Calculated properties

In2BiTe in Cmcm, (001) surface, 6.1 Å film | r2SCAN+D4 | work function 4.59 eV
In4GaAs4Sb in Imm2, neutral Ga-on-In antisite (site 1 of 4), 30-atom cell, from the pure elements | LDA (remark: doubtful: it includes the strain energy of another functional's geometry) | formation energy -0.03 eV
Mg2Cd2HgSeTe4 in C2 | PET-OMat-S+D3(BJ) (machine-learned potential) | shear modulus (Hill average) 12.55 GPa | Young's modulus (Hill average) 34.16 GPa | highest zone-centre vibration of the computed cell 282.6 cm⁻¹ | energy of mixing from Cd4HgSeTe4 and Mg4HgSeTe4 in the I-4 structure -0.212 meV/atom | Poisson's ratio (Hill average) 0.361 | longitudinal speed of sound in a polycrystal 3.260 km/s
LiMgH3 in R-3 | WC | calculated band gap 3.73 eV
ordered Sn0.5Ge0.5Sb2Te4 in Pm, point defect Vac_Sb^0 (site 3 of 4), 28-atom cell, μ_i = μ_i(pure element) | PET-MAD-S 1.6 (machine-learned potential) (remark: doubtful: it includes the strain energy of another functional's geometry) | formation energy 0.69 eV
Ca2ZnGa3Al4 in P-4m2, point defect Ga_i^0, 30-atom cell, μ_i = μ_i(pure element) | HSE06 (remark: doubtful: it includes the strain energy of another functional's geometry) | formation energy 2.44 eV
Ca2RhIr3Sn4 in C222, point defect As_Sn (site 2 of 3), 1/12 substitution | r²SCAN | density of states within about 0.4 eV of the Fermi level 0.470 states/eV per atom
La8As2PNS3 in C2/m | r²SCAN | mean distance from P to its 6 nearest neighbours 2.958 Å | mean distance from As to its 6 nearest neighbours 2.997 Å
Sc6Al2O (1 1 1) in Fm-3m, 20.2 Å thick layer | HSE06 | calculated band gap 0.00 eV
RhBiS2 in R-3m, point defect Mn_Rh, doped with 25% manganese | PBEsol | density of states within about 0.4 eV of the Fermi level 0.362 states/eV per atom | spin polarisation near the Fermi level -34.82 % | largest spin moment on one atom 2.309 μB
ZrSn4S4Se6 in P3m1, point defect Vac_Se^0 (site 5 of 6), 45-atom cell, μ_i = μ_i(pure element) | r2SCAN+rVV10 | formation energy 3.28 eV
Zr5Ru in C2/m, Hf substituting for Zr (13-fold site), 1 in 30 | rMGGAC | density of states within about 0.4 eV of the Fermi level 1.032 states/eV per atom
In5N2As2Sb in R3m | r²SCAN | volume 24.1 Å³/atom
FeSbS in P21/c | HSE06 | density 7.211 g/cm³ | mean distance to the nearest neighbour 2.297 Å | lattice constant a 5.956 Å | lattice constant b 5.908 Å | lattice constant c 5.941 Å | β of the conventional cell 112.5 °; vs experiment: density = 6.72 g/cm³ (gudmundite, mineral, specific gravity), a = 6.049, b = 5.934, c = 6.051 Å (single crystal, single-crystal X-ray diffraction, on the paper's own axes)
RbCo2Se2 (1 0 1) in I4/mmm, 11.0 Å thick layer | PBEsol | net magnetic moment 0.17 μB/atom
ordered Sn0.25Si0.75 in P3m1, point defect Ge_Sn (site 2 of 2), 1/8 substitution | HSE06 | substitution energy -0.43 eV